Calculated properties

formula  symmetry  case  measured  method  remark  result
rhombohedral IrAuCu2  R3m  -  -  BLYP  -  formation energy from the elements 0.1 eV/atom
trigonal InAl3N3Sb  P3m1  -  -  TM  -  average DOS within approximately ±0.2 eV of the Fermi level 0.128 states/eV per atom
cubic Ti2MoIr  Fm-3m  -  -  HSE06 hybrid DFT  -  average DOS within approximately ±0.2 eV of the Fermi level 0.730 states/eV per atom; mean carrier speed at the Fermi energy 4.521 10⁵ m/s
cubic HfNiBi  F-43m  -  -  sX-LDA  -  calculated E_gap 0.0 eV
tetragonal ordered BeSn0.5Si0.5As2  I-4  (110) plane strained biaxially by -0.8%  -  HSE06 hybrid DFT  -  atomic volume 20 Å^3/atom
tetragonal ordered Mg0.5Zn0.5Cl2  I-4  -  -  WC  doubtful: it includes the strain energy of another functional's geometry  ΔH_mix relative to ZnCl2 (I-42d) and MgCl2 (I-42d) 1.388 meV atom⁻¹
cubic ordered Rb1.75Li0.25O  P-43m  -  -  r2SCAN+rVV10  doubtful: it includes the strain energy of another functional's geometry  ΔH_mix relative to Li2O (Fm-3m) and Rb2O (Fm-3m) 156.1 meV atom⁻¹
tetragonal VPO5  P4/nmm  -  VPO5 (Pnma): volume = 11.87 Å³/atom (diffraction)  vdW-DF2  -  atomic volume 12 Å^3/atom
rhombohedral Nb2N  R-3m  -  Nb2N (hexagonal, P63/mmc): formation enthalpy = -248.7 kJ/mol  r2SCAN meta-GGA  -  formation energy from the elements -0.9 eV/atom
rhombohedral PtSn3S7Se  R3m  -  -  r2SCAN meta-GGA  -  calculated min. direct gap 1.106 eV
tetragonal VNbRh6  P4/mmm  -  -  HSE06 hybrid DFT  -  average DOS within approximately ±0.2 eV of the Fermi level 0.360 states/eV per atom
rhombohedral NbCr2C2  R-3m  -  -  r2SCAN meta-GGA  -  atomic volume 10 Å^3/atom
trigonal ordered Rb0.5Na1.5Te  P-3m1  in the RbAg3Te2 lattice  -  r2SCAN meta-GGA  -  average nearest-neighbor distance 2.972 Å; average distance from the Na site to its 6 nearest neighbors 2.915 Å
trigonal Na2CdSTe  P3m1  +2.25% shear deformation between [1-100] and [0001]  -  MACE-MPA-0 (machine-learned potential)  without LO-TO splitting  ω_max(Γ) 229 1/cm
rhombohedral HfTi2S6  R-3  -  -  DD-r2SCANH  -  calculated min. direct gap 1.464 eV
Cu3In  Pm-3m  -  -  OFR2  -  atomic volume 14 Å^3/atom
Pb4SiGe3  R3m  -  -  optB88-vdW  -  formation energy from the elements 0.3 eV/atom
Cs2CdSnI6  Fm-3m  -  -  PBEsol+D3  -  atomic volume 43 Å^3/atom
tetragonal SrAuCuGe2  I-4m2  -  -  PET-OMAD-S (machine-learned potential)  -  atomic volume 20 Å^3/atom
trigonal SrMgAu2Zn2  P-3m1  -  -  OFR2  -  atomic volume 21 Å^3/atom
tetragonal BeAg2I4  I-42m  -  -  DFT (PBEsol)  -  average electronic part of the relative permittivity 4.805; static refractive index n(0) averaged over directions 2.192; n_e − n_o 0.005
hexagonal BaCu  P63/mmc  -  -  WC  -  calculated E_gap 0.0 eV
trigonal ZnSe  P3m1  in the ZnS lattice  unstrained ZnSe (zincblende, F-43m): band gap = 2.67 eV  r2SCAN meta-GGA  -  calculated min. direct gap 2.556 eV
orthorhombic HfPtGe  Pnma  -  a = 6.604, b = 3.952, c = 7.63 Å (X-ray diffraction, on the paper's own axes)  r2SCAN meta-GGA  -  crystal density 14.71 g/cm3; average nearest-neighbor distance 2.589 Å; unit-cell parameter a 6.630 Å; b lattice parameter 3.965 Å; unit cell dimension c 7.664 Å; minimum pair distance r_min around Pt sites 2.507 Å
rhombohedral RbNa2P  R-3m  -  -  HSE06 hybrid DFT  -  atomic volume 30 Å^3/atom
tetragonal TiW2Al2  P4/mbm  -  -  SCAN  -  average DOS within approximately ±0.2 eV of the Fermi level 0.318 states/eV per atom
tetragonal CdAg  I41/amd  in the AuAg lattice  -  PBEsol+D3(BJ)  -  average DOS within approximately ±0.2 eV of the Fermi level 0.263 states/eV per atom; mean carrier speed at the Fermi energy 13.86 10⁵ m/s
CuAu-I ordered In0.5Ga0.5As  -  uniaxial strain ε = +1% along [001]  -  PET-OMat-S+D3(BJ) (machine-learned potential)  -  strain energy E_s 0.440 meV atom⁻¹; σ_uniaxial (tensile > 0) 0.563 GPa
Au2AgSn3In2  P-4m2  -  -  DFT (PBEsol)  without LO-TO splitting  ω_max(Γ) 126 1/cm
tetragonal RbF2  I4/mmm  uniaxial strain ε = +3% along [100]  -  r2SCAN+D4  -  average DOS within approximately ±0.2 eV of the Fermi level 1.344 states/eV per atom; mean carrier speed at the Fermi energy 1.310 10⁵ m/s; strain energy E_s 1.297 meV atom⁻¹; σ_uniaxial (tensile > 0) 0.806 GPa
hexagonal HfP2  P6/mmm  -  -  rMS-RPBEl  -  formation energy from the elements -0.1 eV/atom
triclinic ordered In0.5Ga2.5N2As  P1  -  -  DFT (PBEsol)  -  average DOS within approximately ±0.4 eV of the Fermi level 0.051 states/eV per atom